Task: estimate the DFT-r2SCAN result for Mg2TiNi2 [I4/mmm].
Answer: E_f -0.27 eV/atom

Task: estimate the DFT-r2SCAN result for Rh2RuGe2 [P3m1, #156].
Answer: E_f -0.35 eV/atom

Q: What does r²SCAN+rVV10 give for InBaGeH [P3m1, #156]?
A: The E_f is -0.59 eV/atom.

Q: What does DFT-r2SCAN give for LaInSi [Imma]?
A: The E_f is -0.67 eV/atom.

Task: estimate the r²SCAN+rVV10 result for Ti2HfBa3O9 [Cm, #8].
Answer: E_f -3.56 eV/atom

Measurements on AlMoB (Cmcm) find a formation enthalpy of -132 kJ/mol (layered orthorhombic AlMoB, ceramic, 298 K, thermal analysis and calorimetry with literature data for MoB and Al).
Task: estimate the r²SCAN+rVV10 result for AlMoB MAB phase.
Answer: E_f -0.48 eV/atom

Task: estimate the r²SCAN+rVV10 result for HfSiS4 [C2/m, #12].
Answer: E_f -1.22 eV/atom

Task: estimate the DFT-r2SCAN result for InAuEr [P-62m, #189].
Answer: E_f -0.86 eV/atom